Zr2Cu2Si2AsP [P4mm, no. 99], neutral arsenic vacancy, 32-atom cell, from the pure elements | r2SCAN+SOC (remark: doubtful: it includes the strain energy of another functional's geometry) | ΔEf: 2.45 eV
(1 0 0)-oriented Pd3Se surface [Cmcm, no. 63], 11.5 Å film | optB88-vdW | electron work function: 4.57 eV
Ba4Zn3Ge [Pmm2, no. 25] | PBEsol | D(E) averaged from about 0.4 eV below to about 0.4 eV above EF: 0.858 states/eV per atom
CsO3Br [R3m] | MACE-MPA-0 (machine-learned potential) | formation energy: -0.85 eV atom⁻¹ [measured: formation enthalpy -376 kJ/mol (298.15 K, National Bureau of Standards evaluation of thermochemical measurements)]
Ta2Mo2S5Se3 [P3m1, no. 156], antimony atom occupying a tantalum lattice site (next to 3 S and 3 Se), 1 in 6 | r2SCAN+rVV10 | D(E) averaged from about 0.4 eV below to about 0.4 eV above EF: 0.315 states/eV per atom
In7GaSb8 [Pmm2, no. 25] | r²SCAN | cell length a: 4.606 Å | b lattice parameter: 9.210 Å | lattice parameter c: 12.99 Å
Fr2KYBr6 [Fm-3m, no. 225] | PBEsol | effective mass of electrons: 0.33 m0
RuRh2Pt [I-4m2] | r²SCAN | D(E) averaged from about 0.4 eV below to about 0.4 eV above EF: 1.196 states/eV per atom
PbZrO3 [Imma, no. 74], copper atom occupying a lead lattice site, 1 in 8 | BEEF-vdW (remark: doubtful: the moment doesn't fit the electron count, so bands are partly filled on this k-mesh) | net magnetic moment of the simulation cell (spin only): 0.818 Bohr magnetons | largest local spin magnetic moment μ_spin: 0.444 Bohr magnetons
InAl4P3Sb2 [Cm, no. 8] | DD-r2SCANH | calculated largest spacing between adjacent energy levels near the Fermi level: 1.663 eV | calculated energy gap between occupied and unoccupied states: 1.663 eV
(1 0 0)-oriented Nb5Sn surface [Cmmm, no. 65], 9.2 Å film | r²SCAN | γ_surf: 2.09 J/m²
SrMgTiPt2 [I-4m2, no. 119] | r²SCAN | formation energy: -0.82 eV atom⁻¹